Calculated properties

Formula; Space group; System; Method; Remark; Result; expt.
YLuO3; P-3m1; 2 + 2 superlattice; RPBE; -; theoretical VBM–CBM gap 4.39 eV; -
ordered Ta0.5Nb0.5C; P-6m2, no. 187; -; MACE-MPA-0 (machine-learned potential); -; elastic modulus C44 108.4 GPa; -
intermetallic Nb2Mo4IrPt; Pm, no. 6; -; SCAN; doubtful: it includes the strain energy of another functional's geometry; E_form -0.30 eV/atom; -
zirconium ditelluride; -; atomically thin sheet; r2SCAN; -; density of states N(E) averaged over approximately EF ± 0.2 eV 0.285 states/eV per atom; -
Zn2AsBr; -; sheet; PBE+D3; doubtful; electron affinity (EA) 3.78 eV; -
intermetallic HfFeNi; P-4m2, no. 115; 2:2 superlattice; PBE; -; "density of states N(E) averaged over approximately EF ± 0.4 eV 0.961 states/eV per atom; spin polarization near the Fermi level -27.54 %; largest local spin magnetic moment μ_spin 1.722 Bohr magnetons"; -
BiSbSeTe2; -; sheet, two layers, parallel, Te over Sb; HSE03; doubtful; electron affinity (EA) 4.39 eV; -
indium monoselenide; -; atomically thin sheet, two stacked monolayers, same orientation, selenium over hollow sites; PBE+D3(BJ); -; "length of lattice vector a 4.032 angstrom; average nearest-neighbor distance ⟨dNN⟩ 2.662 angstrom; distance between the outermost atomic planes 13.71 angstrom; interlayer separation d (center to center) 8.328 angstrom"; -
GaAlNP; Pc, no. 7; 2:2 superlattice; PET-MAD-S 1.6 (machine-learned potential); -; E_form -0.56 eV/atom; -
intermetallic NbWMo; Fmm2, no. 42; -; SevenNet-l3i5 (machine-learned potential); -; average volume per atom 16.7 Å^3/atom; -
WSSe; -; atomically thin sheet, two stacked monolayers, same orientation, sulfur over hollow sites; PET-OMat-S+D3(BJ) (machine-learned potential); -; interlayer binding energy of the bilayer 0.532 J/m²; -
In2PSb; P-4m2; -; PBEsol; -; "G_VRH 24.38 GPa; Hill Young's modulus EH 63.31 GPa; elastic modulus C11 89.93 GPa; elastic modulus C12 25.55 GPa; elastic modulus C13 40.95 GPa; elastic modulus C33 75.60 GPa"; -
intermetallic Fe4PdPtNi2; P4/mmm, no. 123; 2:2 superlattice; PBEsol; -; E_form -0.10 eV/atom; -
niobium disulfide; -; atomically thin sheet; LDA; -; electron work function 6.29 eV; -
MnFeCo2Pd2Ni2; Pmmm; 1 + 1 superlattice; SevenNet-l3i5 (machine-learned potential); -; average volume per atom 12.4 Å^3/atom; -
LaAl2SbO6; P4/mmm, no. 123; 2:2 superlattice; mBJ; -; electron band mass 0.61 mₑ; -
PtSnSe2S2; Cm, no. 8; 3:3 superlattice; rev-vdW-DF2; -; "avg. distance from Se to its 3 NNs 2.615 angstrom; avg. distance from S to its 3 NNs 2.521 angstrom"; -
bismuth selenide; -; atomically thin sheet, parallel-stacked bilayer, Se on top of Se; HSE06; -; electron affinity (EA) 4.87 eV; -
Mg3O2S; P-3m1, no. 164; -; SevenNet-l3i5 (machine-learned potential); -; bulk modulus B0 121 GPa; -
WSTe; -; atomically thin sheet, bilayer, parallel stacking, S over Te; optB86b-vdW; doubtful; valence band maximum below the vacuum level 3.30 eV; -
WS2; -; sheet; HSE06; -; valence band maximum below the vacuum level 6.20 eV; -
SnTiBiLiO6; R3, no. 146; 2:2 superlattice; MACE-MPA-0 (machine-learned potential); -; E_form -2.13 eV/atom; -
barium titanium ruthenium oxide (Ba2TiRuO6); P4/mmm, no. 123; -; PBE; -; density of states N(E) averaged over approximately EF ± 0.4 eV 0.349 states/eV per atom; -
gallium selenide; -; atomically thin sheet, parallel-stacked bilayer, Se on top of Se; LDA; -; electron affinity (EA) 4.09 eV; -
BiSbSe3; -; atomically thin sheet, bilayer, 180° twist, Se on top of Sb; r2SCAN+D3(BJ); doubtful; valence band maximum below the vacuum level 5.56 eV; -
carbon; -; atomically thin sheet; HSE03; -; theoretical VBM–CBM gap 0.00 eV; -
intermetallic ZrVRe; Imma, no. 74; -; PBE; -; theoretical VBM–CBM gap 0.00 eV; -
intermetallic FeCoPdNi; Pmmm, no. 47; -; PBEsol; -; E_form -0.01 eV/atom; -
intermetallic NiIr; Pmmm, no. 47; 3:3 superlattice; PBE; -; "density of states N(E) averaged over approximately EF ± 0.4 eV 1.469 states/eV per atom; spin polarization near the Fermi level -11.77 %; largest local spin magnetic moment μ_spin 0.274 Bohr magnetons; isotropically averaged Drude plasma energy 5.209 eV; ρ × λ (directional average) 6.047 10⁻¹⁶ Ω m²"; -
tungsten tetraboride; Immm, no. 71; -; r2SCAN; -; average volume per atom 8.5 Å^3/atom; WB4 (P63/mmc): volume 7.42 Å³/atom (diffraction)
intermetallic YMnCo; Imma, no. 74; -; PBEsol; -; E_form -0.06 eV/atom; -
intermetallic WRu2Co; P-6m2, no. 187; -; PBE; -; magnetic moment 0.38 μB per atom; -